MnVO4 (space group Cmmm), (100) surface, 6.4 Å film / GGA-PBE / specific surface energy: 0.44 J m-2
C15 YIr2, Ni-for-Ir substitution (NiIr), substitution level 1/16 / r2SCAN meta-GGA / density of states within about 0.4 eV of the Fermi energy: 0.667 states/eV per atom
ScZrCo2In (space group Cmmm, No. 65) / r2SCAN+rVV10 / density of states within about 0.4 eV of the Fermi energy: 0.948 states/eV per atom
TaNb3P3N (space group Pm, No. 6) / GGA-PBEsol / density of states within about 0.4 eV of the Fermi energy: 0.248 states/eV per atom / mixing energy relative to TaNb3N4 and TaNb3P4 in the Pmm2 structure: 173 meV/atom
gallium mononitride, thin (10-10)-oriented layer, thickness ≈ 8 Å, In substituted for the outermost Ga / DFT-LDA / E_vac − E_CBM: 4.83 eV
ordered Ta0.5Nb0.5C (space group Pmm2, No. 25) / GGA-PBE / density of states within about 0.4 eV of the Fermi energy: 0.762 states/eV per atom
Zr2CSi (space group Pmc21), (010) surface, 5.0 Å film / GGA-PBEsol / specific surface energy: 2.23 J m-2
(010)-oriented Ta2NbN3 surface (space group Amm2, No. 38), d_slab = 4.4 Å / r2SCAN meta-GGA / density of states within about 0.2 eV of the Fermi energy: 0.888 states/eV per atom
hexagonal FeTe (space group P63/mmc), (11-20) surface, 8.0 Å film / rVV10 / workfunction: 4.69 eV; vs observed: FeTe (P4/nmm): work function = 4.43 eV (film, 10 layers, (001) face, UPS)
(10-10)-oriented 4H-carborundum surface, film thickness: 10.7 Å, termination: H / HSE06@PBE / calculated energy band gap: 3.57 eV; vs observed: bulk SiC (4H, P63mc): band gap = 3.2 eV (indirect)
γ-anhydrous calcium sulfate (space group P6222, No. 180), neutral vacant S site (VS), 36 atoms per supercell / GGA-PBE / calculated largest energy gap near the Fermi level: 2.715 eV / calculated energy gap between occupied and unoccupied states: 0.626 eV
silver subfluoride (Ag2F), (11-20) surface, d_slab = 7.4 Å / DFT-LDA / density of states within about 0.2 eV of the Fermi energy: 0.141 states/eV per atom
TeSe5 (space group C2), P substituting for Te, under +1.5% of biaxial strain in the (010) plane (on the ordered crystal's own axes), 1 in 6 / PET-MAD-S 1.6+D3(BJ) (machine-learned potential) / substitutional energy: 0.49 eV
AgReO4 (space group I41/a) / SevenNet-l3i5 (machine-learned potential) / heat of formation: -1.25 eV per atom; vs observed: formation enthalpy = -736.4 kJ/mol
(100)-oriented ZrOSe surface (space group P4/nmm, No. 129), d_slab = 7.3 Å / r2SCAN meta-GGA / valence band maximum below the vacuum level: 5.37 eV
Cs2PbSnCl6 (space group Fm-3m, No. 225) / r2SCAN meta-GGA / harmonic mean of the directional hole effective masses: 0.158 m_e